First-principles data

Compound & Symmetry & System & observed & Method & Remark & Result \\
\hline
zinc-blende ScN & F-43m & - & ScN (Fm-3m): volume = 10.94 Å³/atom (diffraction) & HSE06 & - & cell volume per atom 14.5 Å^3/atom \\
NaYPO4F & C2/m & Hf_Y center, 1 in every 4 substituted & - & r²SCAN & - & unit-cell parameter a 8.887 Å; b 6.911 Å; lattice constant c 6.423 Å; mean distance between the dopant and its 8 nearest neighbours 2.275 Å; volumetric strain based on volume per atom -1.483 % \\
pyrite-type lead(IV) oxide & - & Sc_Pb center, 1 in every 8 substituted & - & PBEsol & - & ΔE_sub -5.03 eV \\
GaAlAsSb & P-4m2 & As_Ga^0 center, 32-atom supercell, elemental reference states & - & HSE06 & doubtful: it includes the strain energy of another functional's geometry & formation enthalpy 1.99 eV \\
Sr2Ag4GaSn3 & C222 & Ba_Sr center, 1 in every 6 substituted & - & r2SCAN+SOC & doubtful: it includes the strain energy of another functional's geometry & ΔE_sub -0.16 eV \\
Zn5SSe3Te & R3m & - & - & HSE06 & - & calculated minimum vertical band gap 1.283 eV \\
HfZr2Ti3Sn3 & Amm2 & - & - & BLYP & doubtful: it includes the strain energy of another functional's geometry & energy of mixing ΔE_mix (reference states: ZrTiSn and HfTiSn, both in space group P-62m) 0.212 meV/atom \\
GaAlSSe2 (010) surface & Cc & thickness t = 17.2 Å & - & HSE06 & - & calculated minimum vertical band gap 3.037 eV \\